Computed values

Al2CuIr (P63mc, no. 186) by DFT-r2SCAN => ΔEf -0.58 eV atom⁻¹
Ag2Si (R-3m, no. 166) by MACE-MPA-0 (machine-learned potential) => ΔEf 0.20 eV atom⁻¹
Al2PtIrMg4 (P-6m2, no. 187) by PET-OMat-S (machine-learned potential) => incompressibility 91 GPa
Ga3InP3Sb (R3m, no. 160) by r2SCANh => computed band gap Eg 0.49 eV
magnesium metasilicate (MgSiO3) (Ibam, no. 72), +3.38% shear strain between [001] and [010] by DFT-HSE06 (remark: without LO-TO splitting) => highest Γ-point phonon frequency 1127 cm⁻¹; vs measured: unstrained MgSiO3 (R-3): highest zone-centre phonon = 802 cm⁻¹ (powder, 293 K, Raman spectroscopy)
InAu5 (P-62m, no. 189) by DFT-PBEsol => single-crystal elastic constant C33 194.2 GPa, single-crystal elastic constant C44 24.11 GPa, Poisson's ratio (Hill) 0.431, longitudinal sound speed in the polycrystalline material 3.247 km s⁻¹, aggregate shear-wave velocity VS 1.129 km s⁻¹, θD from the mean sound velocity 147.0 K
Zn3Cd2S3Se2 (R3m, no. 160) by DFT-PBEsol (remark: doubtful) => static k value 10.4
Ca2NaKBr6 (R3, no. 146) by DFT-HSE06 => computed minimum direct band gap 5.729 eV
HfBaSb2O8 (P-3m1, no. 164) by TASK => average electron effective mass 0.52 m₀
Li3RhO4 (Cmmm), +1% biaxial strain in the (010) plane by DFT-PBEsol => highest Γ-point phonon frequency of the simulation cell 662.1 cm⁻¹, maximum local spin moment 0.829 μ_B, E(ε) − E(0) 0.913 meV atom⁻¹, ⟨σ∥⟩ (tension positive) 1.648 GPa
B1 indium nitride, +1.5% uniaxial strain along [110] by DFT-HSE06 => average volume per atom 12.6 Å³/atom; vs measured: unstrained InN (P63mc): volume = 15.39 Å³/atom (diffraction)
Zr4YO9 (P1, no. 1), at 5 GPa by DFT-r2SCAN => lattice parameter along the a axis 5.158 Å, length of lattice vector b 5.991 Å, cell length c 6.277 Å, volumetric mass density 5.939 g/cm^3, mean nearest-neighbor separation 2.096 Å, smallest first-neighbour distance of oxygen 2.026 Å
IrTa7 (I4/mmm, no. 139) by DFT-HSE06 (remark: without LO-TO splitting) => highest Γ-point phonon frequency 196 cm⁻¹
AuSbS2 (Pnma, no. 62) by BEEF-vdW => computed minimum direct band gap 0.859 eV
ZnBaOTe (P3m1, no. 156) by PET-MAD-S 1.6 (machine-learned potential) => incompressibility 48 GPa
Nb2HfN (P4/nmm, no. 129) by PET-OMat-S (machine-learned potential) => average volume per atom 15.3 Å³/atom
Zn3Cd2S2Se3 (Imm2, no. 44), -2.25% uniaxial strain along [010], other dimensions held by DFT-PBEsol (remark: without LO-TO splitting) => highest Γ-point phonon frequency 307 cm⁻¹
rock-salt InAs (Fm-3m) by optB88-vdW => average volume per atom 24.4 Å³/atom; vs measured: InAs (F-43m): volume = 27.79 Å³/atom (diffraction)
LaFClI (R3m, no. 160), +0.75% biaxial strain in the (0001) plane by r2SCAN+D3(BJ) => average volume per atom 28.0 Å³/atom
HfCo2Si2 (I4/mmm, no. 139) by DFT-r2SCAN => lattice parameter along the a axis 3.698 Å, cell length c 9.554 Å, volumetric mass density 8.960 g/cm^3, mean nearest-neighbor separation 2.347 Å, smallest first-neighbour distance of hafnium 2.862 Å, longest Hf bond length in the first coordination shell 3.021 Å
Al7Ag (Cmmm, no. 65) by EAM (force field) => average volume per atom 16.7 Å³/atom
NiRu5 (P-6m2, no. 187), at 20 GPa by DFT (LDA) => average volume per atom 12.1 Å³/atom
Pd8Pt2NbTa (C2/m, no. 12) by HSEsol+SOC => computed band gap Eg 0.00 eV
Ir2RuW (Ama2, no. 40) by DFT-PBEsol (remark: without LO-TO splitting) => highest Γ-point phonon frequency 248 cm⁻¹
Ge2AlTaO6 (Pmm2) by DFT-PBEsol => average volume per atom 11.7 Å³/atom
AlZr3CN (P-3m1, no. 164) by HISS => mean density of states in a window of roughly ±0.4 eV centred on EF 0.301 states/eV per atom
tetradymite-type Bi2Te2Se (R-3m), +1.8% shear strain between [11-20] and [1-100] by PET-MAD-S 1.6+D3(BJ) (machine-learned potential) (remark: without LO-TO splitting) => highest Γ-point phonon frequency 151 cm⁻¹; vs measured: unstrained Bi2Te2Se (R-3m): highest zone-centre phonon = 154.7 cm⁻¹ (4 K, Raman scattering)
beryllium fluoride (BeF2) (I-42d, no. 122) by DFT-PBEsol => ΔEf -3.26 eV atom⁻¹; vs measured: BeF2 (quartz type, P3121): formation enthalpy = -1026.8 kJ/mol (298 K)
Ag2Zn (I4/mmm), +2.4% biaxial strain in the (100) plane, other dimensions held by DFT-r2SCAN => mean density of states in a window of roughly ±0.2 eV centred on EF 0.277 states/eV per atom, Fermi-surface average of vF 11.89 10⁵ m/s, E(ε) − E(0) 12.06 meV atom⁻¹, ⟨σ∥⟩ (tension positive) 4.539 GPa
SnPb4S4Se (R-3m, no. 166) by PBE0 => average volume per atom 26.8 Å³/atom
AlHg2AgSe3S (Cm, no. 8) by DFT-r2SCAN => ΔEf -0.51 eV atom⁻¹
cubic Sr2Si (Fm-3m) by DFT-r2SCAN => lattice parameter along the a axis 7.631 Å, volumetric mass density 3.040 g/cm^3, mean nearest-neighbor separation 3.304 Å, average bond length from Sr to its 4 closest atoms 3.304 Å